In experiments on Ni3Fe (Pm-3m), the volume is 11.14 Å³/atom (diffraction). When Ni3Fe [Pmmm, No. 47] is calculated with DFT (LDA), the volume is 10.2 Å³/atom.
We ran vdW-DF-cx on Y2Zn2In [P4/mbm, No. 127] (remark: doubtful) and found that its density of states within about 0.2 eV of the Fermi level is 0.763 states/eV per atom.
We ran DFT-PBEsol on hexagonal Gd2O3 [P-3m1] (+0.8% biaxial strain in the (11-20) plane) and found that its hole mass (harmonic mean over directions) is 1.013 m_e, its largest spin moment on one atom is 6.778 μB, its energy relative to the unstrained cell is 0.876 meV/atom and its mean in-plane stress, positive in tension is 1.465 GPa.
We ran OFR2 on MnAsS4 [C2/m, No. 12] (spins up-up-down) and found that its largest spin moment on one atom is 2.506 μB and its energy relative to the parallel start is 36.85 meV per Mn atom.
When BiVCl6 [R-3, No. 148] (-2% uniaxial strain along [0001]) is calculated with DFT-HSE06, the theoretical band gap is 2.59 eV.
We ran HLE16 on scandium orthoniobate (ScNbO4) [Cmmm, No. 65] (-1.6% uniaxial strain along [100]) and found that its mean electronic relative permittivity is 5.657 and its long-wavelength refractive index (mean over directions) is 2.378.
When InAl3As4 [I4/mmm, No. 139] is calculated with WC, the theoretical band gap is 0.00 eV.
We ran DFT-r2SCAN on Zr2TaNbGe2 [Immm, No. 71] (+2.4% biaxial strain in the (001) plane, other dimensions held) (remark: doubtful: the average over energy may be far from the value at the Fermi level itself, and can even change the other way) and found that its density of states within about 0.2 eV of the Fermi level is 0.475 states/eV per atom.
We ran DFT-r2SCAN on Ti2HfVN4 [R3m, No. 160] (+3% biaxial strain in the (0001) plane, other dimensions held) and found that its density of states within about 0.2 eV of the Fermi level is 0.531 states/eV per atom, its energy relative to the unstrained cell is 34.24 meV/atom and its mean in-plane stress, positive in tension is 17.85 GPa.
We ran DFT-r2SCAN on Ti7GaN2 [Fm-3m, No. 225] and found that its energy of formation is -0.96 eV/atom.
In experiments on Pt2Si (I4/mmm), the formation enthalpy is -190 kJ/mol (298.15 K, calorimetry). When diplatinum silicide (Pt2Si) [I4/mmm, No. 139] is calculated with DFT-r2SCAN, the energy of formation is -0.77 eV/atom.
When TiNb4Pt3 [Cmmm, No. 65] is calculated with GAM, the volume is 16.7 Å³/atom.
When IrAg7 [Fm-3m, No. 225] is calculated with DFT-PBEsol, the Poisson's ratio (Hill average) is 0.375, the longitudinal speed of sound in a polycrystal is 4.001 km/s, the transverse speed of sound in a polycrystal is 1.791 km/s and the elastic Debye temperature is 237.8 K.
We ran DFT-HSE06 on Hf2CrMn [Fm-3m] (-1% uniaxial strain along [111]) and found that its density of states within about 0.2 eV of the Fermi level is 0.280 states/eV per atom, its spin polarisation near the Fermi level is -65.14 % and its largest spin moment on one atom is 3.220 μB.
We ran DFT-r2SCAN on a nanosheet of Ge2S3Te (-1.6% biaxial strain in its plane) and found that its work function is 5.20 eV.
In experiments on unstrained AgCd (Pm-3m), the volume is 18.46 Å³/atom (diffraction). We ran WC on AgCd [Pm-3m] (+2.25% biaxial strain in the (001) plane) and found that its volume is 18.2 Å³/atom.